[r2SCAN] TbNi₂Ir₃ (P6/mmm, no. 191): calculated density = 15.13 g cm⁻³, formation energy with respect to competing phases = 7 meV/atom, electronic density of states at the Fermi level N(EF) = 0.76 per eV per atom
[r2SCAN+rVV10] InSb₃S₆ (Cmc2₁, no. 36): atomic volume = 26.1 A^3/atom
[r2SCAN] Zr₃O (P6₃22, no. 182): average interband ε2 from 800 to 2500 nm = 32.8, average C_abs/V of a small sphere in water (λ = 700–1350 nm) = 4.9 μm² per μm³, average C_abs/V of a small sphere in water (λ = 400–700 nm) = 13.5 μm² per μm³
[HSE06] Mg₃Se₂S (Cc, no. 9): calculated Eg = 3.81 eV
[r2SCAN] corundum-type Ti₂O₃: K0 = 231 GPa; vs measured: bulk modulus = 206 GPa (powder, synchrotron X-ray diffraction in a diamond anvil cell)
[HSE06] scheelite-type HfGeO₄: calculated lowest direct bandgap = 6.40 eV
[r2SCAN] Mg₂ZnTe₂S (Cmc2₁, no. 36): κL along the highest-κ direction at 300 K (r2SCAN, BTE) = 7.23 W/m-K
[Boltzmann equation in r2SCAN] ilmenite-type CdGeO₃: wave-like tunneling fraction of the lattice thermal conductivity at 300 K from the Boltzmann transport equation with r2SCAN = 3.00 %, highest-to-lowest directional ratio of lattice thermal conductivity κl at 300 K obtained by solving the BTE with r2SCAN force constants = 1.31, lowest principal lattice thermal conductivity at 300 K from the phonon Boltzmann equation with r2SCAN force constants = 7.36 W/m-K, ⟨Γ/ω⟩ (phonon BTE, r2SCAN, 300 K) = 1.80 %, κl,avg (300 K, phonon BTE, r2SCAN) = 8.87 W/m-K, isotropically averaged lattice contribution to the thermal conductivity for a crystallite size of 20 nm at 300 K (DFT, r2SCAN) = 3.3 W/m-K
[the Boltzmann equation for a metal (r2SCAN, scaled by Ziman's formula, with PBEsol's spin-orbit correction)] Nb₃Sb (Pm3̄n, no. 223): phonon contribution to the resistivity at 77 K from Ziman's formula with the r2SCAN functional and any spin-orbit coupling (SOC) correction = 9.63 μΩ·cm
[r2SCAN+rVV10] GeP₂S₆ (R3, no. 146): modulus of elasticity in shear = 19 GPa, tensile modulus = 47 GPa
[r2SCAN] La₂Pt₃Si (P2₁/m, no. 11): calculated Eg = 0.00 eV
[r2SCAN] Ca2Pd6P3 (P-62m): 300 K resistivity of 8-nm-wide square nanowires from r2SCAN, corrected for spin-orbit interaction where applicable = 35.6 μΩ·cm, Drude relaxation time at 300 K (r2SCAN, with any spin-orbit correction) = 21.0 fs, phonon-limited electrical resistivity at 77 K from the Ziman formula = 4.30 μΩ·cm, Drude plasma frequency from r2SCAN, SOC-corrected where applicable = 2.97 eV, relative increase in electron-phonon resistivity with temperature at 300 K in r²SCAN (spin-orbit correction included, if any) = 0.367 % per K, r2SCAN electrical resistivity anisotropy ratio (max/min, including any SOC correction) = 1.69
[DD-RSH-CAM with spin-orbit coupling] MgZrN₂ (P3m1, no. 156): calculated Eg = 3.62 eV
[r2SCAN] Sc₂Ti₂O₇ (C2/m, no. 12): κ_lat along the a axis at 300 K from the phonon Boltzmann equation in r2SCAN = 7.61 W/m-K, r2SCAN lattice thermal conductivity κL in the b direction at 300 K from the phonon Boltzmann equation = 6.34 W/m-K, κph ∥ c (300 K, BTE, r2SCAN) = 6.34 W/m-K, Λ at κ_cum/κL = 0.5 (r2SCAN phonon BTE, 300 K) = 38.1 nm, mean κ_lat at 300 K with no phonon–isotope scattering (r2SCAN phonon BTE) = 6.78 W/m-K, Γ_4ph/Γ_total of heat-carrying phonons at 300 K (r2SCAN, BTE) = 14.3 %
[HSE06] AlGeO₃ (C2/m, no. 12): calculated Eg = 5.85 eV
[r2SCAN+U] RbCuO₂ (Cmcm, no. 63): net magnetization = 0.00 Bohr magnetons per atom